Calculated properties

rhombohedral Ba1 Ca2 O6 Se1 (R-3, no. 148) (-1% biaxial strain in the (0001) plane) was studied in DFT (r2SCAN), where its average volume per atom equals 14.0 Å³ per atom.
Within DFT (r2SCAN), monoclinic lutetium scandium aluminum sulfide (LuScAl₄S₈) (C2/m, no. 12) (on the lattice of LuScIn4S8) is found to have a calculated band gap E_g of 0.00 eV.
tetragonal VPd₂Au intermetallic (P4/mmm, no. 123) was studied in BLYP, where its average volume per atom equals 16.4 Å³ per atom.
Within DFT (PBEsol), orthorhombic ruthenium iridium oxide (RuIrO₄) (Cmmm, no. 65) is found to have a N(E) within ~0.4 eV of E_F of 0.493 states/eV per atom.
tetragonal titanium oxide (TiO₂) (I-4, no. 82) (on the lattice of GeO2) was studied in DFT (r2SCAN), where its calculated band gap E_g equals 4.45 eV. Experimentally, TiO2 (TiO2(B)) has a band gap of 3.0 eV (n-type).
Within DFT (LDA), rhombohedral LaPd₂Al intermetallic (R-3m, no. 166) is found to have a N(E) within ~0.2 eV of E_F of 0.537 states/eV per atom and a mean carrier speed at the Fermi energy of 5.242 10⁵ m/s.
Within WC, HfIr (P4/mmm) (on the lattice of NbIr) is found to have a calculated band gap E_g of 0.00 eV.
Within DFT (r2SCAN), monoclinic Al1 Cl4 Se1 Ta1 (C2, no. 5) is found to have a hole conductivity effective mass (directional harmonic mean) of 0.489 m_0.
Within DFT (r2SCAN), tetragonal Be2 Li2 P1 Sb1 (P4mm, no. 99) is found to have an average electron effective mass of 0.32 m_0.
Within DFT (PBEsol), tetragonal Ag1 Al3 As2 Te2 (P-4m2, no. 115) is found to have a bulk modulus of 60 GPa.
Within r2SCAN+D3(BJ), hexagonal As1 Cl1 Te1 (P6₃mc, no. 186) (+1.2% uniaxial strain along [1-100]) is found to have a calculated band gap E_g of 1.23 eV.
Within DFT (r2SCAN), tetragonal As1 Ga1 In2 Sb2 (P-4m2, no. 115) is found to have an average volume per atom of 30.8 Å³ per atom.
Within DFT (r2SCAN), BaPbMgO2Br2 (Cm) is found to have an E_f of -2.19 eV per atom.
Within DFT (PBEsol), rhombohedral LaGaO₃ (+3.6% biaxial strain in the (0001) plane) is found to have a static dielectric constant of 40.0. In the lab, unstrained LaGaO3 (Pnma) shows a static permittivity of 25 (single crystal).
TaAgGe2 (P4/nmm) was studied in DFT (r2SCAN), where its average volume per atom equals 16.7 Å³ per atom.
tetragonal Zr₂NbPd intermetallic (P4/mmm, no. 123) was studied in hybrid DFT (HSE06), where its calculated band gap E_g equals 0.00 eV.